Compound	Symmetry	Case	Theory	Remark	Result	measured
ε-indium monoselenide	-	isolated sheet, 3L	RPBE+D3	-	calculated energy band gap 0.9 eV	InSe (P-6m2): optical gap 2.84 eV (film, 1 layer, 300 K, photoluminescence)
S4 V1 W1	#187	Ta atom occupying a W lattice site, 1 of 4 replaced	MACE-MPA-0 (machine-learned potential)	doubtful: it includes the strain energy of another functional's geometry	substitutional energy -0.7 eV	-
C5 Si4 Sn1	#119	N atom occupying a C lattice site (site 1 of 3), 1 of 25 replaced	DFT-PBE	doubtful	substitutional energy -0.4 eV	-
C1 Si5	#44	(100) surface, 7.1-Å-thick slab	WC	doubtful: it includes the strain energy of another functional's geometry	surface energy σ 1.5 J/m^2	-
scheelite SrWO4	I41/a	N substituting for O, 12.5% N	AM05	-	total magnetic moment per cell 1 Bohr magnetons; highest spin moment of any atom 0.505 Bohr magnetons	-
zinc oxide	#216	-	PET-OMat-S (machine-learned potential)	-	G_H 41.20 GPa; E_VRH 111.6 GPa; elastic stiffness coefficient c11 156.9 GPa; elastic stiffness coefficient c12 113.7 GPa; elastic stiffness coefficient c44 63.38 GPa	ZnO (P63mc): shear modulus 44.2 GPa; ZnO (hexagonal, P63mc): Young's modulus 122 GPa (polycrystal, 293 K)
Co1 Ru1 Si2	#4	(001) surface, 13.7-Å-thick slab	DFT (LDA)	-	magnetic moment 0.0 μB per atom	-
Mo1 Re1 S2 Te2	#44	neutral Mo vacancy, 24-atom supercell, referenced to the pure elements	DFT-r2SCAN	-	E_f 2.9 eV	-
Al1 Ga2 In5 Sb8	#38	neutral antisite In on the Sb sublattice (next to 2 Ga and 2 In), 32-atom supercell, referenced to the pure elements	PBEsol+D3(BJ)	doubtful: it includes the strain energy of another functional's geometry	E_f 1.3 eV	-
TaNbO5	Cm	(010) surface, 9.6 Å film	DFT-PBEsol	-	average nearest-neighbor distance 1.883 Å; separation of the film's two opposite outermost atomic planes 8.606 Å; shortest interatomic contact 1.791 Å	-
Nb1 Si4 Ti1	#22	(110) surface, 4.1-Å-thick slab	DFT-PBE	-	E_vac − E_F 3.9 eV	-
HfSnS4	P3m1	Sc substituting for Hf, 1 in 4	r²SCAN+D3(BJ)	-	substitutional energy 0.9 eV	-
Ba2 Ir1 O4	#139	(001) surface, 19.6-Å-thick slab	DFT-r2SCAN	-	surface energy σ 0.5 J/m^2	-
yttrium oxide	#167	neutral Li at an interstitial site, supercell of 30 atoms, under yttrium-rich conditions	r²SCAN+D3(BJ)	doubtful: it includes the strain energy of another functional's geometry	E_f 1.9 eV	-
C3 Ge1 Sn4	#160	neutral C interstitial, 32-atom supercell, referenced to the pure elements	rev-vdW-DF2	doubtful: it includes the strain energy of another functional's geometry	E_f 1.3 eV	-
Cl5 Cs2 F1 Pt1	#107	-	DFT-r2SCAN	-	calculated energy band gap 2.3 eV	-